{"formula": "W2SSe3", "sg": "C2/m, No. 12", "case": "atomically thin sheet, 2 ML", "xc": "HSE06@PBE", "calculated energy band gap [eV]": 1.79}
{"formula": "MnAs", "sg": "Pnma, No. 62", "lab value": "MnAs (P63/mmc): band gap = 0 eV (a metal, no gap)", "xc": "r2SCAN", "calculated energy band gap [eV]": 0.00}
{"formula": "Pd2SrGe2", "sg": "Fmmm, No. 69", "lab value": "Pd2SrGe2 (ThCr2Si2 type, I4/mmm): band gap = 0 eV (a metal, no gap)", "xc": "PBEsol", "calculated energy band gap [eV]": 0.00}
{"formula": "Mo4S3Se2Te3", "sg": "Cm, No. 8", "xc": "HSEsol", "calculated energy band gap [eV]": 1.02}